Formula  Symmetry  observed  Theory  Average volume per atom [Å3/atom]
In5PAs4  I-4  -  PBEsol  27.6
Ga2SbP  P-4m2  -  PBE  25.2
Mg2SnGe5O8  Pm  -  PBEsol  13.4
α-titanium  -  volume 17.64 Å³/atom (diffraction)  MACE-MPA-0 (machine-learned potential)  17.3
fluorite cadmium difluoride  -  volume 13.03 Å³/atom (diffraction)  LDA  12.3
barium tritelluride (BaTe3)  P-42_1m  -  PBE  35.7
In5As2Sb3  R3m  -  PBEsol  32.1
SnBiSbS4  R3m  -  LDA  23.4
spinel cadmium indium oxide  Fd-3m  volume 13.75 Å³/atom (diffraction)  PBE  14.5
NbWSi4  C2/m  -  PBEsol  13.9
Cu3Pt  Pm-3m  -  PET-OMat-S (machine-learned potential)  12.8
Cu2HfP2  P-3m1  -  SevenNet-l3i5 (machine-learned potential)  15.4